compound  symmetry  experiment  method  result
rhombohedral NaIrS2  R-3m  -  PET-OMAD-S (machine-learned potential)  Voigt–Reuss–Hill shear modulus 37.85 GPa; Young's modulus E in the Hill approximation 97.43 GPa; second-order elastic constant C11 185.1 GPa; second-order elastic constant C12 65.28 GPa; second-order elastic constant C13 44.90 GPa; second-order elastic constant C33 77.93 GPa
trigonal YScInN3  P3m1  -  SG4  Voigt–Reuss–Hill shear modulus 107.8 GPa; Young's modulus E in the Hill approximation 271.0 GPa; second-order elastic constant C11 356.3 GPa; second-order elastic constant C12 112.2 GPa; second-order elastic constant C13 98.77 GPa
cubic Ba2LuAuO6  Fm-3m  -  PET-MAD-S 1.6+D3(BJ) (machine-learned potential)  Voigt–Reuss–Hill shear modulus 88.39 GPa; Young's modulus E in the Hill approximation 217.9 GPa; second-order elastic constant C11 301.8 GPa; second-order elastic constant C12 53.04 GPa; second-order elastic constant C44 70.14 GPa; Poisson's ratio (Voigt–Reuss–Hill average) 0.233
triclinic AgCuIn2Se2S2  P1  -  MACE-MPA-0 (machine-learned potential)  Voigt–Reuss–Hill shear modulus 15.41 GPa; Young's modulus E in the Hill approximation 41.96 GPa; highest zone-center phonon frequency of the computed cell 284.1 1/cm; energy of mixing ΔE_mix (reference states: AgCuIn2Se4 and AgCuIn2S4, both in space group I-4) 2.736 meV atom⁻¹; Poisson's ratio (Voigt–Reuss–Hill average) 0.361; polycrystalline longitudinal elastic wave velocity v_l 3.725 km s⁻¹
LuCdPO  R-3m  -  MACE-MPA-0 (machine-learned potential)  Voigt–Reuss–Hill shear modulus 42.51 GPa; Young's modulus E in the Hill approximation 113.3 GPa; second-order elastic constant C11 161.2 GPa; second-order elastic constant C12 80.03 GPa; second-order elastic constant C13 91.68 GPa; second-order elastic constant C33 169.5 GPa
tetragonal VFePt2  P4/mmm  -  PET-OMat-S (machine-learned potential)  Voigt–Reuss–Hill shear modulus 106.0 GPa; Young's modulus E in the Hill approximation 250.6 GPa; second-order elastic constant C11 212.9 GPa; second-order elastic constant C12 88.97 GPa; second-order elastic constant C13 78.88 GPa; second-order elastic constant C33 265.9 GPa
Sn3GeRuP4  P1  -  PET-MAD-S 1.6 (machine-learned potential)  Voigt–Reuss–Hill shear modulus 55.25 GPa; Young's modulus E in the Hill approximation 137.7 GPa; highest zone-center phonon frequency of the computed cell 378.5 1/cm; energy of mixing ΔE_mix (reference states: Ge4RuP4 and Sn4RuP4, both in space group P1) 27.46 meV atom⁻¹; Poisson's ratio (Voigt–Reuss–Hill average) 0.246; polycrystalline longitudinal elastic wave velocity v_l 5.362 km s⁻¹
tetragonal TiWMo2Si8  P4/mmm  -  PET-OMat-S (machine-learned potential)  Voigt–Reuss–Hill shear modulus 140.2 GPa; Young's modulus E in the Hill approximation 335.4 GPa; second-order elastic constant C11 305.6 GPa; second-order elastic constant C12 143.5 GPa; second-order elastic constant C13 90.88 GPa; second-order elastic constant C33 393.1 GPa
trigonal Sn2PtSe6  P-3m1  -  rev-vdW-DF2  Voigt–Reuss–Hill shear modulus 20.30 GPa; Young's modulus E in the Hill approximation 52.03 GPa; second-order elastic constant C11 116.5 GPa; second-order elastic constant C12 37.70 GPa; second-order elastic constant C13 24.54 GPa; second-order elastic constant C33 31.50 GPa
rhombohedral ordered In0.8Al0.2As  R3m  -  PBEsol  Voigt–Reuss–Hill shear modulus 28.15 GPa; Young's modulus E in the Hill approximation 72.70 GPa; second-order elastic constant C11 100.9 GPa; second-order elastic constant C12 39.71 GPa; second-order elastic constant C13 33.07 GPa; second-order elastic constant C33 109.2 GPa
In5NAs3Sb  R3m  -  SevenNet-0 (machine-learned potential)  Voigt–Reuss–Hill shear modulus 12.61 GPa; Young's modulus E in the Hill approximation 34.76 GPa; second-order elastic constant C11 64.93 GPa; second-order elastic constant C12 43.39 GPa; second-order elastic constant C13 32.66 GPa; second-order elastic constant C33 79.47 GPa
rhombohedral Pb8S3SeTe4  R-3m  -  PET-OMat-S (machine-learned potential)  Voigt–Reuss–Hill shear modulus 21.47 GPa; Young's modulus E in the Hill approximation 54.80 GPa; second-order elastic constant C11 68.06 GPa; second-order elastic constant C12 24.69 GPa; second-order elastic constant C13 31.30 GPa; second-order elastic constant C33 56.79 GPa
orthorhombic Zr4CN3  Amm2  -  SevenNet-l3i5 (machine-learned potential)  Voigt–Reuss–Hill shear modulus 60.22 GPa; Young's modulus E in the Hill approximation 166.6 GPa; Poisson's ratio (Voigt–Reuss–Hill average) 0.383; polycrystalline longitudinal elastic wave velocity v_l 6.900 km s⁻¹; shear sound speed (polycrystalline) 3.004 km s⁻¹; θ_D from the mean sound velocity 429.3 K
CuZnAs  P63mc  -  HSE12s  Voigt–Reuss–Hill shear modulus 32.48 GPa; Young's modulus E in the Hill approximation 84.91 GPa; second-order elastic constant C11 153.6 GPa; second-order elastic constant C12 74.14 GPa; second-order elastic constant C13 32.05 GPa; second-order elastic constant C33 104.1 GPa
monoclinic LaLuY2O6  Pm  -  SevenNet-l3i5 (machine-learned potential)  Voigt–Reuss–Hill shear modulus 39.73 GPa; Young's modulus E in the Hill approximation 108.0 GPa; highest zone-center phonon frequency of the computed cell 569.9 1/cm; energy of mixing ΔE_mix (reference states: LaYO3 and LuYO3, both in space group P2/m) 5.280 meV atom⁻¹; Poisson's ratio (Voigt–Reuss–Hill average) 0.360; polycrystalline longitudinal elastic wave velocity v_l 5.159 km s⁻¹
monoclinic ordered Bi2S2.5Te0.5  C2/m  -  PBEsol  Voigt–Reuss–Hill shear modulus 14.15 GPa; Young's modulus E in the Hill approximation 35.06 GPa; Poisson's ratio (Voigt–Reuss–Hill average) 0.239; polycrystalline longitudinal elastic wave velocity v_l 2.577 km s⁻¹; shear sound speed (polycrystalline) 1.509 km s⁻¹
Cu2GeSSe2  Cmc21  -  MACE-MPA-0 (machine-learned potential)  Voigt–Reuss–Hill shear modulus 22.20 GPa; Young's modulus E in the Hill approximation 59.16 GPa; Poisson's ratio (Voigt–Reuss–Hill average) 0.332; polycrystalline longitudinal elastic wave velocity v_l 4.154 km s⁻¹; shear sound speed (polycrystalline) 2.081 km s⁻¹; θ_D from the mean sound velocity 251.8 K
BeO  F-43m  BeO (P63mc): shear modulus 168 GPa (isotropic average of measured elastic constants), Young's modulus 400 GPa (ceramic, hot-pressed), Poisson's ratio 0.26 (ceramic, 99.5% BeO), longitudinal speed of sound 11636 m/s (ceramic, 99.5% pure, density 2.86 g/cm3, goniometric acoustic velocity)  PBEsol  Voigt–Reuss–Hill shear modulus 153.5 GPa; Young's modulus E in the Hill approximation 372.7 GPa; relative energy vs. the P42/mnm polymorph -12.34 meV atom⁻¹; Poisson's ratio (Voigt–Reuss–Hill average) 0.214; polycrystalline longitudinal elastic wave velocity v_l 11.82 km s⁻¹
half-Heusler LiAlSi  -  -  PBEsol  Voigt–Reuss–Hill shear modulus 54.93 GPa; Young's modulus E in the Hill approximation 128.9 GPa; second-order elastic constant C11 129.8 GPa; second-order elastic constant C12 33.72 GPa; second-order elastic constant C44 60.06 GPa; Poisson's ratio (Voigt–Reuss–Hill average) 0.173
tetragonal BeCdSi2P4  I-4  -  PET-OMAD-S (machine-learned potential)  Voigt–Reuss–Hill shear modulus 47.56 GPa; Young's modulus E in the Hill approximation 120.9 GPa; second-order elastic constant C11 132.2 GPa; second-order elastic constant C12 65.10 GPa; second-order elastic constant C13 66.01 GPa; second-order elastic constant C33 131.7 GPa
tetragonal BaWO4  I41/amd  -  r2SCAN  Voigt–Reuss–Hill shear modulus 13.40 GPa; Young's modulus E in the Hill approximation 37.31 GPa; relative energy vs. the I41/a polymorph 42.69 meV atom⁻¹; Poisson's ratio (Voigt–Reuss–Hill average) 0.393; polycrystalline longitudinal elastic wave velocity v_l 3.708 km s⁻¹
Zn3CdSSe2Te  P1  -  PET-OMat-S (machine-learned potential)  Voigt–Reuss–Hill shear modulus 23.00 GPa; Young's modulus E in the Hill approximation 59.97 GPa; highest zone-center phonon frequency of the computed cell 269.5 1/cm; energy of mixing ΔE_mix (reference states: Zn4SSe2Te and Cd4SSe2Te, both in space group I-4) 6.837 meV atom⁻¹; Poisson's ratio (Voigt–Reuss–Hill average) 0.304; polycrystalline longitudinal elastic wave velocity v_l 4.006 km s⁻¹
CaHfCu4Al2  P-6m2  -  MACE-MPA-0 (machine-learned potential)  Voigt–Reuss–Hill shear modulus 41.76 GPa; Young's modulus E in the Hill approximation 105.7 GPa; second-order elastic constant C11 161.2 GPa; second-order elastic constant C12 64.39 GPa; second-order elastic constant C13 46.95 GPa; second-order elastic constant C33 82.02 GPa
orthorhombic Ti2Co2Cu  Immm  -  PET-OMat-S (machine-learned potential)  Voigt–Reuss–Hill shear modulus 40.17 GPa; Young's modulus E in the Hill approximation 110.9 GPa; Poisson's ratio (Voigt–Reuss–Hill average) 0.380; polycrystalline longitudinal elastic wave velocity v_l 5.503 km s⁻¹; shear sound speed (polycrystalline) 2.417 km s⁻¹; θ_D from the mean sound velocity 342.2 K